According to r²SCAN, Al6Ga2Ni (P-62m) has a volume of 16 Å³ per atom.

At the SevenNet-0 (machine-learned potential) level, ordered InP0.5As0.5 (P3m1) (+2.4% biaxial strain in the (0001) plane) shows a volume of 29 Å³ per atom.

According to OFR2, WAl5 (R32) has a volume of 15 Å³ per atom.

According to PBEsol, AlInSc3Zn (I4/mmm) has a volume of 19 Å³ per atom.

At the PET-OMat-S (machine-learned potential) level, Hf3PtZn2 (P-3m1) shows a volume of 18 Å³ per atom.

At the rev-vdW-DF2 level, 1T-TaSe2 (P-3m1) (-1.6% uniaxial strain along [11-20]) shows a volume of 22 Å³ per atom. In the lab, unstrained TaSe2 (P63/mmc) shows a volume of 21.67 Å³/atom (diffraction).

According to HSE06+D3(BJ), PoSe2 (C2/m) has a volume of 27 Å³ per atom.

According to PET-OMAD-S (machine-learned potential), LaRbS2 (P-3m1) has a volume of 30 Å³ per atom. As measured, LaRbS2 (R-3m) has a volume of 30.54 Å³/atom (293 K, diffraction).